compound	symmetry	system	functional	calculated band gap E_g [eV]	experiment
Mg4Rh2ZnSn	P4/mmm	-	r2SCAN+rVV10	0.00	-
ScRhTe	F-43m	-	HSE06 hybrid DFT	0.99	-
SrPbF₆	R-3	-	HSE06 hybrid DFT	5.06	-
ZnI₂	I-42d	start: r²SCAN	GW (G0W0@r2SCAN)	4.75	ZnI2 (I41/acd): band gap 4.75 eV
Lu₄TcTe₂	I4/mcm	-	r2SCAN+rVV10	0.00	-
La₃Si₂O₈Cl	C2/c	-	HSE06 hybrid DFT	6.92	-
Li₂Th(CN₂)₃	P6₃22	-	HSE06 hybrid DFT	4.92	-
RbLiCl2	Cmcm	-	TASK	8.64	-
HgUO₄	R-3m	-	HSE06 hybrid DFT	3.21	-
BeGeN₂	P-4m2	-	HSE06 hybrid DFT	4.34	BeGeN2 (Pmc21): band gap 4.9 eV (powder, diffuse reflectance)
K2ZnO2	Ibam	-	r2SCAN+rVV10	2.69	-
CsNO₃	Pmmn	-	G0W0 with spin-orbit coupling	7.24	-
SnIBr	Imma	-	r2SCAN+rVV10	1.18	-
KSnSeCl	Pmn2₁	-	evGW0	1.86	-
ordered Mg₀.₅Hg₁.₅F₃	R32	-	an optimally tuned hybrid with spin-orbit coupling	5.56	-
LiCaBS₃	P-62c	-	r2SCAN+rVV10	3.37	-
CuSbF₆	R-3	-	HSE06 hybrid DFT	0.73	-
Li₃H₂F	Cmc2₁	-	DD-r2SCANH	7.49	-
WS₂	Pnnm	-	HSE06 hybrid DFT	0.00	WS2 (2H, P63/mmc): band gap 1.4 eV (bulk, indirect)
LiCa₂CuSb₄	P-4m2	-	DFT (PBEsol)	0.00	-
BaZrF₆	Cmme	-	HSE06 hybrid DFT	8.72	-
Li₂(NH₂)Br	Pmmn	-	HSE06+D3	5.03	-
Sr₂GeS₄	P2₁	-	r2SCAN+rVV10	2.93	-
NaBeF3	P21	-	r2SCAN meta-GGA	8.04	-
La₃CuGeS₇	P6₃	-	HSE06 hybrid DFT	2.70	band gap 2.57 eV (hexagonal, approximate)
SrO	P6₃/mmc	-	HSE06 hybrid DFT	4.02	SrO (Fm-3m): band gap 5.7 eV
Cu₂GaAlTe₄	I-4	-	HSE06 hybrid DFT	1.63	Cu2GaAlTe4 (alloy, I-42d): band gap 1.42 eV (nanostructure)
Ti2ReC	I4mm	-	r2SCAN meta-GGA	0.00	-
GeBrF	Pnma	-	HSE06 hybrid DFT	3.11	-
TlIn2Br3	Cmcm	-	DD-RSH-CAM with spin-orbit coupling	1.98	-
Cs₂AgCl₄	I4/mmm	-	vdW-DF3-opt2	0.00	-
Cs₃Nb(O₂)₄	I-42m	-	DD-r2SCANH with spin-orbit coupling	6.84	-